Calculated properties

| crystal | symmetry | case | theory | result | experiment |
|---|---|---|---|---|---|
| β-platinum dioxide | Pnnm | - | DFT-r2SCAN | formation energy from the elements -0.62 eV per atom | PtO2 (phase not stated): formation enthalpy -134 kJ/mol (298 K) |
| InAlO3 | P63/mmc | - | DFT-HSE06 | theoretical minimum direct band gap 4.39 eV | - |
| rhombohedral perovskite lanthanum cobaltite | - | - | DFT-r2SCAN | formation energy from the elements -2.54 eV per atom | formation enthalpy -1232 kJ/mol (powder, 298.15 K, acid solution calorimetry) |
| BaSiP2 | I-42d | - | DFT-r2SCAN | cell volume per atom 24.7 Å3/atom | - |
| Cs2LiRhI6 | P-3m1 | H_i | the study of a defect (r2SCAN+rVV10, against HSE06's band edges) | formation energy of the defect with the Fermi level at mid-gap, under growth conditions that favour it 1.55 eV; ΔE_form(H_i, q = +1) at the VBM 0.65 eV | - |
| Sr2CeNiO6 | P21/c | - | r2SCAN+U | net magnetic moment μ 0.00 μB/atom | - |
| BaCeAs2(10-14) slab | R-3m | - | r2SCAN+rVV10 | γ_surf 0.65 J/m2 | - |
| LiBiOCl2 | P4/nmm | - | r2SCAN+rVV10 | cell volume per atom 18.4 Å3/atom | - |